## 3R-gallium(II) selenide, +3% shear strain between [11-20] and [1-100]
HSE06+D3 results
calculated band gap: 1.89 eV
measured: unstrained GaSe (R3m): band gap 2.0 eV

## CaSnPbTe3 (Imm2)
vdW-DF3-opt1 results
calculated band gap: 0.92 eV